Calculated properties

Formula, Symmetry, System, Method, Remark, Result, measured
K2CaBr4, C2/m, -, PBEsol, -, lowest optical phonon frequency at Γ (imaginary shown as negative) 46.06 1/cm, -
W2MoSi5C8, R3m, "N-on-C substitution (N_C) (site 7 of 8), 12.5% N", r²SCAN+SOC, -, average DOS within approximately ±0.4 eV of the Fermi level 0.359 states/eV per atom, -
CaIrGaSn, Cmc21, -, PBEsol, -, average DOS within approximately ±0.2 eV of the Fermi level 0.470 states/eV per atom; GH 39.18 GPa; Young's modulus (Voigt–Reuss–Hill average) 101.1 GPa; Poisson's ratio (Hill) 0.290; longitudinal wave velocity of the polycrystalline aggregate 3.912 km/s; polycrystalline shear wave velocity 2.126 km/s, -
YNi2Cu, R-3m, -, r2SCAN, -, formation energy -0.25 eV per atom, -
RhPd, -, "(0001) film, about 9 Å thick ({0001} on the underlying hexagonal axes), with Ni for the outermost Pd", HSE06, -, average DOS within approximately ±0.2 eV of the Fermi level 0.598 states/eV per atom; spin polarisation of the electronic states near the Fermi level -60.64 %; max. atomic spin moment ms 1.257 μ_B, -
TiO2 (titania), Pnma, "(001) facet, 13.6 Å film", WC, -, ionization energy 6.58 eV, "TiO2 (P42/mnm): ionisation energy 7.36 eV (single crystal, (001) face, photoelectron spectroscopy)"
AlB7Sb8, Imm2, -, HSE06, -, conduction-band effective mass 0.23 m_e, -
Sc6Ge2PS3, P-1, "O-on-S substitution (O_S) (site 1 of 2), 1 in 9", HSE06, -, average DOS within approximately ±0.4 eV of the Fermi level 0.187 states/eV per atom, -
(010)-oriented Fe5Si surface, Cmmm, 5.9 Å film, N12, -, average DOS within approximately ±0.2 eV of the Fermi level 1.150 states/eV per atom; spin polarisation of the electronic states near the Fermi level -10.14 %; max. atomic spin moment ms 2.183 μ_B, -
α-VIr, Cmmm, -, r2SCAN, -, volume per atom 13.6 Å3/atom, volume 13.67 Å³/atom (diffraction)
Rh2Pt7, P-31m, "neutral Pt vacancy (next to 10 Pt and 2 Rh), 27-atom cell, Rh-rich", r²SCAN+D3(BJ)-ATM, -, ΔEf 0.78 eV, -
La6Co2Ni, P-31m, -, r²SCAN-L, -, average DOS within approximately ±0.2 eV of the Fermi level 1.045 states/eV per atom, -
La2Pt2Ge3, P21/m, "Ca substituting for La (9-fold site), 1 in 8", r2SCAN, -, lattice constant a 4.413 Å; length of lattice vector b 7.122 Å; cell length c 9.613 Å; mean dopant-site bond length (CN = 9) 3.255 Å; lattice volume change on a per-atom basis -0.333 %, -
(10-11)-oriented NiCu2 surface, P-3m1, 10.2 Å film, PBEsol, -, work function φ 5.11 eV, -
CsRbBr2F2, I4mm, -, PET-MAD-S 1.6 (machine-learned potential), -, formation energy -2.04 eV per atom, -
(110)-oriented Y5CuTe4 surface, I4/m, 20.1 Å film, r²SCAN+SOC, -, calculated energy gap 0.00 eV, -
B4Te3SeS4, P1, -, r2SCAN, doubtful: it includes the strain energy of another functional's geometry, "E_mix (ref. BSeS and BTeS, both P-1) 1.490 meV atom⁻¹", -
Sn5O6, P21/c, "N-on-O substitution (N_O) (site 2 of 3), 1 in 24", r²SCAN+rVV10, -, substitution energy E_sub 4.44 eV, -
β-indium(II) selenide, P63/mmc, "Ta-on-Se substitution (Ta_Se), 1 in 16", B1WC, doubtful, calculated largest energy gap near the Fermi level 0.361 eV, "InSe (P63/mmc): band gap 1.34 eV (as the energy of the lowest free exciton, at 17 K, by optical absorption, on a single crystal)"
MgB7 (magnesium heptaboride), C2/m, "Cl-on-B substitution (Cl_B) (site 1 of 5), 1 in 56", r2SCAN, -, lattice constant a 10.13 Å; length of lattice vector b 10.62 Å; cell length c 6.007 Å; lattice volume change on a per-atom basis 3.390 %, -
LaCuCoP2, I-4m2, "(100) surface, 5.9 Å film", BLYP, -, net magnetization 0.10 μB/atom, -
V3O7 (trivanadium heptaoxide), Pmmn, "N-on-O substitution (N_O) (site 1 of 3), 1 in 28", HLE16, -, calculated largest energy gap near the Fermi level 0.776 eV; calculated ε(lowest unoccupied) − ε(highest occupied) 0.323 eV, -
AuGa5Te8, C2, "neutral Ga vacancy (V_Ga) (site 4 of 4), 56-atom cell, from the pure elements", SevenNet-0 (machine-learned potential), -, ΔEf 1.34 eV, -
Zr3Ti3GaSb2, P-62m, "neutral Ti-on-Sb antisite (Ti_Sb), 27-atom cell", LDA, -, average DOS within approximately ±0.4 eV of the Fermi level 0.874 states/eV per atom, -